First-principles data

* NbPt3 [I4/mmm]: r2SCAN V/N 16 Å3/atom [lab value: NbPt3 (P21/m): volume = 15.35 Å³/atom (diffraction)]
* cubic intermetallic TiMo2Mn [F-43m, no. 216]: vdW-DF-C09 V/N 14 Å3/atom
* C40 TiSi2, +1% (10-10) biaxial strain: r2SCAN V/N 14 Å3/atom [lab value: unstrained TiSi2 (Fddd): volume = 14.14 Å³/atom (diffraction)]
* tetragonal barium bismuth selenide Ba3Bi2Se7 [I4/mmm, no. 139]: r2SCAN V/N 33 Å3/atom
* hexagonal Zr3NiLiCuAl3 [P-62c, no. 190], under 3 GPa pressure: vdW-DF2 V/N 17 Å3/atom
* orthorhombic intermetallic Ni5In [Cmmm, no. 65], ferromagnetic (100) planes stacked antiferromagnetically: r2SCAN V/N 12 Å3/atom
* tetragonal ordered Ta0.5Nb2.5Ir [P-4m2, no. 115]: PBEsol V/N 17 Å3/atom
* monoclinic Ag2Sb2MnS6 [C2/m, no. 12]: PBEsol V/N 20 Å3/atom